epsilon-InSe (P-6m2), Mo substituting for Se (site 1 of 2), 1 in 16; DD-RSH-CAM (remark: doubtful: the moment doesn't fit the electron count, so bands are partly filled on this k-mesh); calculated widest gap in the density of states around EF 0.203 eV; calculated occupied-unoccupied gap 0.000 eV; net spin magnetic moment per cell 0.500 Bohr magnetons; highest spin magnetic moment among all atomic sites 0.176 Bohr magnetons; vs observed: undoped InSe (P-6m2): band gap 1.31 eV (4 K, near-band-edge photoluminescence peak)
MnSn4Te5 (No. 79); MACE-MPA-0 (machine-learned potential); bulk modulus B 35 GPa
(11-20)-oriented SrMnF6 surface (No. 166), 10.7 Å thick layer; r2SCAN+rVV10; net magnetization 0.38 μB/atom
Cd2SSe (No. 24), neutral vacancy on the selenium sublattice (VSe) (site 2 of 2), 32-atom simulation cell; r2SCAN; average outward relaxation of the first-neighbor shell around the defect -0.280 Å; maximum host-atom displacement 0.856 Å
(110)-oriented TlInF3 surface (No. 12), 8.4 Å thick layer; HSE06; calculated energy band gap 3.77 eV
infinite-layer SrCuO2, tin incorporated on the copper sublattice (SnCu), 1 in every 8 substituted; LDA (remark: doubtful: it includes the strain energy of another functional's geometry); substitution energy E_sub -1.14 eV
MgTe2 (No. 58), beryllium incorporated on the magnesium sublattice (BeMg), 1 in every 16 substituted; PBEsol; calculated widest gap in the density of states around EF 0.535 eV; calculated occupied-unoccupied gap 0.535 eV
Ti4Si2CdSb5 (No. 8), distant pair; HSE03+SOC; density of electronic states g(E) within roughly 0.4 eV on either side of the Fermi level 0.464 states/eV per atom
TiGa6 (P63/mmc), Mg substituting for Ti, 1 in 6; PBEsol (remark: doubtful); substitution energy E_sub 1.91 eV
Ti12AgZn3 (No. 123), neutral vacancy on the titanium sublattice (VTi) (site 4 of 5), 32-atom simulation cell; HISS; density of electronic states g(E) within roughly 0.4 eV on either side of the Fermi level 0.847 states/eV per atom
Fe4Pt3Ni (P4/mmm), (110) surface, 5.6 Å film; PBEsol; net magnetization 1.75 μB/atom
(110)-oriented CdZnS2 surface (No. 31), 13.7 Å thick layer; HSE06; calculated minimum direct energy gap 2.770 eV
La2Pd4Ga3Al (No. 21), platinum incorporated on the palladium sublattice (PtPd) (site 1 of 3), 1 in every 12 substituted; SOGGA11 (remark: doubtful: it includes the strain energy of another functional's geometry); substitution energy E_sub -0.44 eV
Li3TaNb2Co3Al3 (No. 44); r2SCAN (remark: doubtful); effective mass of electrons 0.33 m₀
(0001)-oriented V3Zn3Al surface (No. 176), 10.9 Å thick layer; GAM; work function 4.34 eV
(010)-oriented In3AsSb2 surface (No. 36), 9.3 Å thick layer; r2SCAN; density of electronic states g(E) within roughly 0.2 eV on either side of the Fermi level 0.329 states/eV per atom
Mn2Fe2Ni2Pd (No. 44); MACE-MPA-0 (machine-learned potential); enthalpy of formation 0.03 eV per atom
Pt4SSe7 (P3m1), I substituting for Se (site 1 of 7), 1 in 21; rVV10; density of electronic states g(E) within roughly 0.4 eV on either side of the Fermi level 0.324 states/eV per atom
BaPdSn3, (100) surface slab, approximately 10 Å thick, with Ni on the outermost Pd sites; HSE06 (remark: doubtful); density of electronic states g(E) within roughly 0.2 eV on either side of the Fermi level 0.385 states/eV per atom
SrCu3O4 (No. 65), antimony incorporated on the copper sublattice (SbCu) (site 1 of 2), 1 in every 12 substituted; r2SCAN (remark: doubtful); substitution energy E_sub 0.14 eV
CoSI (No. 12); rev-vdW-DF2; volume 21.4 A^3/atom
Y2Sc3InN6 (No. 10), oxygen incorporated on the nitrogen sublattice (ON) (next to 4 Sc and 2 Y), 1 in every 12 substituted; r2SCAN+D3(BJ); calculated widest gap in the density of states around EF 1.043 eV; calculated occupied-unoccupied gap 0.000 eV
CdHg6ZnS8 (No. 111), neutral vacancy on the sulfur sublattice (VS) (next to 3 Hg and 1 Zn), 32-atom simulation cell; HSE06; calculated widest gap in the density of states around EF 1.579 eV; calculated occupied-unoccupied gap 1.579 eV
Y2Rh3GaGe4 (No. 115), neutral antisite gallium on the rhodium sublattice (GaRh) (4-fold site), 30-atom simulation cell; HSE06; density of electronic states g(E) within roughly 0.4 eV on either side of the Fermi level 0.321 states/eV per atom
GaBP2 (No. 156); PBEsol; bulk modulus B 110 GPa
V4AuC2S (No. 187), neutral antisite sulfur on the gold sublattice (S_Au), 32-atom simulation cell; WC; density of electronic states g(E) within roughly 0.4 eV on either side of the Fermi level 0.660 states/eV per atom
Na8Mo2N4S3O (P1); r2SCAN; volume 18.9 A^3/atom
(10-10)-oriented Ru3Ir2Co surface (No. 164), 9.2 Å thick layer; r2SCAN+rVV10; net magnetization 0.47 μB/atom
Bi2SSeI2 (No. 6), 2D sheet, thickness of 3 layers; HSE06+D3; effective mass of electrons 0.25 m₀
(001)-oriented Nb8Fe surface (No. 69), 20.5 Å thick layer; PBEsol; density of electronic states g(E) within roughly 0.2 eV on either side of the Fermi level 1.045 states/eV per atom
(110)-oriented FeCo3Ge surface (No. 63), 7.6 Å thick layer; LDA; net magnetization 1.28 μB/atom
La4Pd3PtSi4 (No. 5); BEEF-vdW (remark: doubtful: it includes the strain energy of another functional's geometry); enthalpy of formation -0.96 eV per atom